Computed values

When CdSnO3 (Pnma) is measured, the optical gap is 3.0 eV (at an unstated temperature).
Task: estimate the HSE result for CdSnO3 (Pnma).
Answer: calculated minimum direct energy gap 2.610 eV

Q: What does r2SCAN+SOC give for In2GaAlSb4 (#82)?
A: The average electron effective mass is 0.03 m_0.